Computed values

r2SCAN+rVV10 run on MoPt2-type VNi2 (001) surface, 7.5 Å film finished: work function = 5.0 eV
MACE-MPA-0 (machine-learned potential) run on CdCuAl4O8 in No. 216 finished: formation energy = -2.5 eV per atom
r2SCAN+D3(BJ) run on rutile IrO2 (100) surface, 11.4 Å film finished: work function = 6.1 eV
DFT-PBEsol run on Mg6AlSn in P-6m2, Cd substituting for Mg (site 2 of 2), 1 in 18 finished: density of states within about 0.4 eV of the Fermi level = 0.424 states/eV per atom
DFT-PBE run on In3AsSb2 in No. 156 (remark: doubtful) finished: density of states within about 0.4 eV of the Fermi level = 0.054 states/eV per atom
DFT-PBE run on anatase-type ZrO2 (001) surface, 8.0 Å film finished: computed smallest direct gap = 3.421 eV; vs experimental value: bulk ZrO2 (monoclinic, P21/c): smallest direct gap 5.3 eV (electron energy loss spectroscopy)
r2SCAN+D3(BJ) run on La3LuO6 (010) surface in No. 8, 5.8 Å film (remark: doubtful: it includes the strain energy of another functional's geometry) finished: surface energy = 1.3 J/m²
PW91 run on GeBiSbSe4 in R3m, sheet, 1 layer (remark: doubtful) finished: ionization energy = 5.7 eV
DFT-PBE run on Sc3InN4 in No. 123 finished: lattice constant a = 3.220 Å, lattice constant c = 9.176 Å
DFT (LDA) run on cubic SrTiO3 finished: volume = 11 Å³ per atom; vs experimental value: volume 11.85 Å³/atom (diffraction)
DFT-r2SCAN run on LaGaO3 in No. 74, neutral lanthanum vacancy (V_La), 30-atom cell, from the pure elements finished: formation energy = 13.7 eV
TPSS run on PdPt2Au2Ag in Amm2 (remark: doubtful: it includes the strain energy of another functional's geometry) finished: energy of mixing from Pt3Au2Ag and Pd3Au2Ag in the Amm2 structure = 6.889 meV/atom